Q: What does DFT-LDA give for hexagonal Na<sub>3</sub>P?
A: The calculated E<sub>g</sub>^dir is 0.511 eV.

Task: estimate the HSE06+BSE result for BiGaF<sub>6</sub> (bismuth gallium fluoride) in No. 148 (-0.5% biaxial strain in the (11-20) plane).
Answer: binding energy E<sub>bind</sub> of the lowest momentum-direct exciton 1.282 eV, lowest bright exciton energy 5.309 eV and 589 nm refractive index with excitonic contributions included 1.708

As measured, CuGaS2 (I-42d) has a bulk modulus of 97 GPa (chalcopyrite).
Q: What does DFT (PBEsol) give for chalcopyrite CuGaS2 in I-42d?
A: The bulk modulus is 87 GPa.

Task: estimate the DFT (PBEsol) result for ordered BaHf<sub>0.5</sub>Zr<sub>0.5</sub>N<sub>2</sub> in No. 82.
Answer: aggregate compressional wave velocity V<sub>P</sub> 4.358 km/s, isotropic aggregate V<sub>S</sub> 2.094 km/s and Debye temperature Θ<sub>D</sub> from the average sound velocity 263.9 K

Task: estimate the DFT-LDA result for Bi2 Ge1 Se5 Sn1 in No. 160.
Answer: volume 26.2 Å³ per atom

Task: estimate the DFT (PBEsol) result for Ba1 Ga1 O1 P1 in No. 156.
Answer: static dielectric constant ε<sub>0</sub> 14.9

Task: estimate the r²SCAN+SOC result for MoSe<sub>3</sub> (molybdenum selenide) in No. 74.
Answer: volume 23.0 Å³ per atom

Q: What does r²SCAN+D3(BJ) give for Bi1 Sb3 Se6 in No. 6?
A: The mass density is 6.269 g/cc, the mean NN distance is 2.777 Å, the unit-cell edge length a is 7.060 Å, the unit-cell parameter b is 4.048 Å, the unit-cell parameter c is 9.991 Å and the cell angle beta (conventional cell) is 103.6 deg.

Q: What does MACE-MPA-0 (machine-learned potential) give for As1 B2 Na6 P3 in No. 146?
A: The formation energy is -0.32 eV/atom.

Q: What does MACE-MPA-0 (machine-learned potential) give for ordered Hf<sub>0.75</sub>Ti<sub>0.25</sub>N in No. 65?
A: The volume is 11.2 Å³ per atom.

As measured, unstrained NiSi (Pnma) has a volume of 12.09 Å³/atom (diffraction).
Q: What does DFT (PBEsol) give for MnP-type NiSi in No. 62 (+2% biaxial strain in the (100) plane)?
A: The volume is 12.1 Å³ per atom.

Q: What does DFT (PBEsol) give for Ga4AlP2As3 in R3m (-3% biaxial strain in the (0001) plane)?
A: The calculated E<sub>g</sub>^dir is 1.077 eV.

Q: What does DFT (PBEsol) give for ordered Ba<sub>0.25</sub>Sr<sub>0.75</sub>S in No. 123 (at 2 GPa)?
A: The volume is 27.0 Å³ per atom.

Q: What does DFT (PBEsol) give for NaLiTa2S4 in P-3m1?
A: The calculated E<sub>g</sub>^dir is 1.508 eV.

Q: What does optB88-vdW give for BaAuZnIn in R3m?
A: The lowest ω<sub>opt</sub>(Γ) (< 0 if imaginary) is 54.73 cm-1.

Task: estimate the B3LYP result for Ag1 Ga4 In1 S2 Se4 Te2 in No. 3 (remark: doubtful: it includes the strain energy of another functional's geometry).
Answer: E<sub>mix</sub> (ref. AgInGa<sub>4</sub>S<sub>4</sub>Se<sub>4</sub> and AgInGa<sub>4</sub>Te<sub>4</sub>Se<sub>4</sub>, both P-42m) -1.38 meV atom⁻¹

Task: estimate the HSE06 hybrid DFT result for ordered Sc<sub>0.25</sub>In<sub>0.5</sub>Al<sub>0.25</sub>N in No. 10.
Answer: calculated E<sub>g</sub>^dir 2.658 eV and orientationally averaged effective hole mass (harmonic average) 0.447 m_e

Task: estimate the v2-sregTM result for B6 N1 P5 in No. 25.
Answer: orientationally averaged effective hole mass (harmonic average) 0.289 m_e

Task: estimate the DFT-LDA result for Cu1 P3 Sb1 Sn2 Zn1 in No. 1.
Answer: volume 22.7 Å³ per atom

Q: What does r2SCAN meta-GGA give for the Hf-Ag-Zn compound Hf<sub>4</sub>AgZn in No. 123?
A: The mass density is 12.29 g/cc, the mean NN distance is 2.945 Å, the unit-cell edge length a is 3.220 Å, the unit-cell parameter c is 11.56 Å and the average nearest-neighbor distance at the 12-coordinate Hf site is 3.076 Å.

Q: What does HSE06 hybrid DFT give for InCdBiCl<sub>6</sub> (indium cadmium bismuth chloride) in No. 149 (remark: doubtful)?
A: The orientationally averaged effective hole mass (harmonic average) is 1.924 m_e.

Task: estimate the HSE06 hybrid DFT result for Ta2HfSi3C6 in P3m1.
Answer: formation energy -0.01 eV/atom

Task: estimate the r²SCAN+SOC result for Al1 Cd1 Ga1 Se3 Te1 in No. 1 (+1.5% biaxial strain in the (100) plane).
Answer: energy relative to the unstrained structure 2.664 meV atom⁻¹ and average in-plane stress (tensile positive) 1.004 GPa

Task: estimate the DFT (PBEsol) result for Ba<sub>2</sub>TiSnSe<sub>6</sub> (barium titanium tin selenide) in No. 225.
Answer: lowest ω<sub>opt</sub>(Γ) (< 0 if imaginary) -89.59 cm-1

Q: What does r2SCAN meta-GGA give for Hg1 Se4 Si1 Tl2 in No. 121?
A: The lowest ω<sub>opt</sub>(Γ) (< 0 if imaginary) is 20.80 cm-1.

Q: What does HSE06+D3 give for Mg2 S2 Sc2 Se3 in No. 164?
A: The calculated band gap E<sub>g</sub> is 2.19 eV.

Q: What does SevenNet-0 (machine-learned potential) give for Cd1 Cu2 S1 Te3 Ti1 in No. 8?
A: The formation energy is -0.41 eV/atom.

Q: What does HSE06 hybrid DFT give for the Sr-Rh-Zn compound SrRhZn in No. 187?
A: The density of states N(E) averaged over approximately E<sub>F</sub> ± 0.2 eV is 0.296 states/eV per atom, the mean Fermi velocity ⟨v<sub>F</sub>⟩ is 8.704 10⁵ m/s, the isotropic shear modulus μ (Hill approximation) is 23.71 GPa, the Hill Young's modulus E<sub>H</sub> is 62.70 GPa, the second-order elastic constant C<sub>11</sub> is 110.8 GPa and the second-order elastic constant C<sub>12</sub> is 69.08 GPa.

Q: What does DFT (PBEsol) give for TiPdSi in P-6m2?
A: The bulk modulus is 176 GPa.

Task: estimate the r²SCAN+SOC result for the Zr-Nb-Mo compound ZrNb<sub>2</sub>Mo<sub>3</sub> in No. 123 (on the lattice of TiNb2Mo3).
Answer: density of states N(E) averaged over approximately E<sub>F</sub> ± 0.2 eV 0.896 states/eV per atom

Q: What does HSE06 hybrid DFT give for wolframite InNbO<sub>4</sub>?
A: The calculated band gap E<sub>g</sub> is 4.81 eV.

Task: estimate the WC result for CaAl<sub>2</sub>Te<sub>4</sub> (calcium aluminum telluride) in No. 125 (+1% biaxial strain in the (001) plane).
Answer: energy relative to the unstrained structure 0.949 meV atom⁻¹ and average in-plane stress (tensile positive) 0.578 GPa